{"formula": "RbCaH3", "sg": "Pm-3m", "xc": "hybrid DFT (HSE06)", "remark": "without LO-TO splitting", "top optical phonon [cm⁻¹]": 1113}
{"formula": "Ag2HfWO6", "sg": "R-3", "case": "on the lattice of Na2HfWO6", "xc": "DFT (PBEsol)", "remark": "without LO-TO splitting", "top optical phonon [cm⁻¹]": 889}
{"formula": "AlKRb2F6", "sg": "P-3m1", "xc": "SevenNet-l3i5 (machine-learned potential)", "remark": "without LO-TO splitting", "top optical phonon [cm⁻¹]": 550}
{"formula": "IrNiCu", "sg": "I4mm", "case": "at 10 GPa", "xc": "DFT (r2SCAN)", "remark": "without LO-TO splitting", "top optical phonon [cm⁻¹]": 286}
{"formula": "Hg7S5Se2", "sg": "R3m", "xc": "Stillinger-Weber (force field)", "remark": "without LO-TO splitting", "top optical phonon [cm⁻¹]": 345}
{"formula": "AgCNS", "sg": "Pnnm", "case": "under biaxial strain of +1.5% in the (001) plane", "lab value": "unstrained AgCNS (C2/c): highest zone-centre phonon = 2150 cm⁻¹ (powder, Raman)", "xc": "DFT (PBEsol)", "remark": "without LO-TO splitting", "top optical phonon [cm⁻¹]": 2147}
{"formula": "CuAlGe2O6", "sg": "R3", "case": "at 8 GPa", "xc": "DFT (r2SCAN)", "remark": "without LO-TO splitting", "top optical phonon [cm⁻¹]": 765}
{"formula": "Pd2PtTi", "sg": "P4/mmm", "case": "in the HfPtPd2 lattice", "xc": "DFT (PBEsol)", "remark": "without LO-TO splitting", "top optical phonon [cm⁻¹]": 184}
{"formula": "hexagonal WC", "sg": "P-6m2", "case": "+2.4% uniaxial strain along [0001]", "xc": "rev-vdW-DF2", "remark": "without LO-TO splitting", "top optical phonon [cm⁻¹]": 591}
{"formula": "Sr3Ca3CoCu2Al3", "sg": "Cm", "case": "at 2 GPa", "xc": "DFT (PBEsol)", "remark": "without LO-TO splitting", "top optical phonon [cm⁻¹]": 321}
{"formula": "wurtzite cadmium selenide", "case": "under biaxial strain of +1% in the (10-10) plane", "xc": "DFT (LDA)", "remark": "without LO-TO splitting", "top optical phonon [cm⁻¹]": 188}
{"formula": "BiTeSe", "sg": "C2/m", "xc": "DFT (PBEsol)", "remark": "without LO-TO splitting", "top optical phonon [cm⁻¹]": 174}
{"formula": "La4Se3OAt4", "sg": "Cm", "xc": "r2SCAN+D3(BJ)", "remark": "without LO-TO splitting", "top optical phonon [cm⁻¹]": 397}
{"formula": "defect chalcopyrite cadmium indium telluride", "sg": "I-4", "lab value": "CdIn2Te4 (I-42m): highest zone-centre phonon = 169 cm⁻¹ (infrared reflectivity)", "xc": "DFT (PBEsol)", "remark": "without LO-TO splitting", "top optical phonon [cm⁻¹]": 173}
{"formula": "SnAgF6", "sg": "P-1", "case": "+3% (001) biaxial strain, out-of-plane dimension fixed", "xc": "DFT (PBEsol)", "remark": "without LO-TO splitting", "top optical phonon [cm⁻¹]": 578}
{"formula": "ZnCdMgTe2Se", "sg": "C2", "xc": "DFT (r2SCAN)", "remark": "without LO-TO splitting", "top optical phonon [cm⁻¹]": 292}
{"formula": "ZrAg3F7", "sg": "Cm", "case": "in the Ag3TiF7 lattice", "xc": "DFT (r2SCAN)", "remark": "without LO-TO splitting", "top optical phonon [cm⁻¹]": 563}
{"formula": "LuAl", "sg": "Pm-3m", "case": "-0.8% uniaxial strain along [001]", "xc": "DFT (r2SCAN)", "remark": "without LO-TO splitting", "top optical phonon [cm⁻¹]": 244}
{"formula": "AgGaSn2", "sg": "P4/mmm", "xc": "PET-OMat-S (machine-learned potential)", "remark": "without LO-TO splitting", "top optical phonon [cm⁻¹]": 122}
{"formula": "pyrite-type palladium diselenide", "case": "P = 4 GPa", "lab value": "PdSe2 (orthorhombic puckered pentagonal layered, Pbca) at ambient pressure: highest zone-centre phonon = 271.5 cm⁻¹ (300 K, Raman)", "xc": "DFT (PBEsol)", "remark": "without LO-TO splitting", "top optical phonon [cm⁻¹]": 208}
{"formula": "ZnHg2Cd2Se5", "sg": "R3m", "xc": "Stillinger-Weber (force field)", "remark": "without LO-TO splitting", "top optical phonon [cm⁻¹]": 309}
{"formula": "Ti5GaAl4", "sg": "P4/mmm", "xc": "DFT (PBEsol)", "remark": "without LO-TO splitting", "top optical phonon [cm⁻¹]": 313}
{"formula": "SnCuBa", "sg": "P-6m2", "xc": "SevenNet-0 (machine-learned potential)", "remark": "without LO-TO splitting", "top optical phonon [cm⁻¹]": 145}
{"formula": "MgZn5S6", "sg": "C2/m", "xc": "SevenNet-0 (machine-learned potential)", "remark": "without LO-TO splitting", "top optical phonon [cm⁻¹]": 279}